DFT results

crystal, symmetry, method, remark, energy of formation [eV/atom], measured
rhombohedral Al1 Au4, #166, PET-OMat-S (machine-learned potential), -, -0.2, -
triclinic ordered Hf₀.₇₅Zr₀.₂₅O₂, #1, MACE-MPA-0 (machine-learned potential), -, -3.7, -
monoclinic Al1 Ga1 S3, #8, DFT (PBEsol), -, -0.8, -
hexagonal Mo1 S4 Ta1, #187, PBE+D3(BJ), -, -1.1, -
orthorhombic ordered SrBiO₂Br₀.₅Cl₀.₅, #38, DFT (r2SCAN), doubtful: it includes the strain energy of another functional's geometry, -2.2, -
orthorhombic Au3 In1, #59, DFT (PBE), -, -0.1, -
trigonal ordered GaTe₀.₅Se₀.₅, #156, DFT (r2SCAN), doubtful: it includes the strain energy of another functional's geometry, -0.5, -
triclinic Al7 As2 P3 Sb2, #1, vdW-DF-cx, doubtful: it includes the strain energy of another functional's geometry, -0.4, -
3C-GaP, -, DFT (PBEsol), -, -0.4, "formation enthalpy = -103.2 kJ/mol (298 K, tin solution calorimetry)"
MgHgSi2O6, R3, DFT (PBEsol), -, -2.3, -
Mg2ZnO3, P-3m1, DFT (PBEsol), -, -2.3, -
trigonal B1 In1 P2, #156, PBE+D3(BJ), doubtful: it includes the strain energy of another functional's geometry, 0.2, -
TiW2, Cmmm, DFT (PBE), -, 0.0, -
Cs3Rb3Cl3IBr2, Cmm2, SevenNet-0 (machine-learned potential), -, -1.9, -
cubic perovskite CsPbCl₃, -, DFT (PBE), doubtful: it includes the strain energy of another functional's geometry, -1.6, -
AgAuHgSiTe4, I-4, DFT (PBEsol), doubtful: it includes the strain energy of another functional's geometry, 0.0, -